Ni6Cu3GaSi2 (P-3m1) / r2SCAN / cell volume per atom 10.9 Å³/atom
Mg15BeSnSi15As32 (P1) / r²SCANh / cell volume per atom 23.2 Å³/atom
PbSiC2 (P3m1) / PBEsol / cell volume per atom 13.9 Å³/atom
Mn3Os2Ir4 (I4/mmm) / r2SCAN / cell volume per atom 13.8 Å³/atom
CaPd2Ga2 (I4/mmm) / PBEsol / cell volume per atom 18.2 Å³/atom
Ag11Hg6Ge6SbS24 (P1) / r²SCANh / cell volume per atom 23.4 Å³/atom
Co6Ni5Te2 (P4mm) / r2SCAN / cell volume per atom 13.1 Å³/atom
Zr8Ge8Sb3AsTe4 (Cmm2) / r2SCAN / cell volume per atom 21.2 Å³/atom
Y2Co3Ga (P63/mmc) / r2SCAN / cell volume per atom 16.6 Å³/atom
Cs4Ti3Cl10 (Cmce) / r²SCAN+U / cell volume per atom 31.0 Å³/atom
ordered Mg0.75Zn0.25Te (I-42m) / r2SCAN / cell volume per atom 32.5 Å³/atom
K3BiTe3 (P213) / r²SCAN+rVV10 / cell volume per atom 38.7 Å³/atom [measured: volume = 39.82 Å³/atom (diffraction)]
NaInSe (Cmcm) / r2SCAN / cell volume per atom 27.4 Å³/atom
Zr3Tl2C2 (P-3m1) / r2SCAN / cell volume per atom 18.4 Å³/atom
Ca4Sc7HfZr4AsS23 (P1) / r²SCAN+rVV10 / cell volume per atom 23.3 Å³/atom
KNaGa2O(BO3)2 (P-31c) / r2SCAN / cell volume per atom 12.5 Å³/atom